Task: estimate the PET-MAD-S 1.6 (machine-learned potential) result for RbK3Bi8 [P-4m2].
Answer: atomic volume 36.3 A^3/atom

Q: What does r2SCAN give for In2AlP2Sb [Imm2]?
A: The atomic volume is 26.8 A^3/atom.

Task: estimate the r2SCAN result for Hf2ZrCN [R3m].
Answer: atomic volume 14.7 A^3/atom

Task: estimate the PBEsol result for ZrTi3Pd4Sn4 [P-43m].
Answer: atomic volume 19.7 A^3/atom

Task: estimate the PBEsol result for CdHg2Te3 [P3m1].
Answer: atomic volume 34.5 A^3/atom

Task: estimate the PBEsol result for Ni3Al4 [C2/m].
Answer: atomic volume 12.4 A^3/atom

Q: What does SevenNet-0 (machine-learned potential) give for In2AlGaO6 [Cm]?
A: The atomic volume is 12.3 A^3/atom.

Q: What does PBE give for delafossite LaCuO2 [R-3m]?
A: The atomic volume is 18.6 A^3/atom.
Experimentally, it has a volume of 18.10 Å³/atom (diffraction).

Q: What does RPBE give for BSb [F-43m]?
A: The atomic volume is 19.1 A^3/atom.

Task: estimate the PBE+D3(BJ) result for Nb2Pt2SSe7 [Pm].
Answer: atomic volume 20.3 A^3/atom

Task: estimate the PET-OMat-S (machine-learned potential) result for hexagonal CsCdBr3.
Answer: atomic volume 37.6 A^3/atom
In the lab, CsCdBr3 (P63mc) shows a volume of 34.87 Å³/atom (293 K, diffraction).

Task: estimate the PBE result for NaSc3HgSb3As [R3m].
Answer: atomic volume 32.1 A^3/atom

Task: estimate the vdW-DF2 result for AuCu2Al [Pmmm] (remark: doubtful: it relaxed to a cell whose proportions differ from the given one's by over 8%).
Answer: atomic volume 15.6 A^3/atom

Task: estimate the PET-MAD-S 1.6 (machine-learned potential) result for SiC3 [P-4m2].
Answer: atomic volume 8.0 A^3/atom

Task: estimate the SevenNet-0 (machine-learned potential) result for In2Ga2AsN3 [Fmm2].
Answer: atomic volume 16.7 A^3/atom

Q: What does PBE give for zinc-blende InAs [F-43m]?
A: The atomic volume is 29.6 A^3/atom.
As measured, it has a volume of 27.79 Å³/atom (diffraction).